Formula  Space group  System  Method  Mean atomic volume [Å³ per atom]  experiment
rock-salt CaSe  Fm-3m  -  PBEsol  25.4  -
wurtzite BeSe  P63mc  -  PET-OMat-S (machine-learned potential)  17.4  -
zinc-blende ZnS  F-43m  at 3 GPa  PET-OMAD-S (machine-learned potential)  18.5  ZnS (F-43m) at ambient pressure: volume = 19.84 Å³/atom (diffraction)
antifluorite K2S  -  at 8 GPa  PBE  26.8  K2S (Fm-3m) at ambient pressure: volume = 33.65 Å³/atom (diffraction)
Be2TeSe  P-4m2  -  GFN1-xTB (tight binding)  19.3  -
fluorite-type LuH2  Fm-3m  at 2 GPa  PBEsol  10.0  LuH2 (Fm-3m) at ambient pressure: volume = 10.62 Å³/atom (diffraction)
CdHgSe2  P-4m2  -  PET-OMAD-S (machine-learned potential)  28.5  -
HfTi3N4  P-6m2  -  PET-MAD-S 1.6 (machine-learned potential)  10.0  -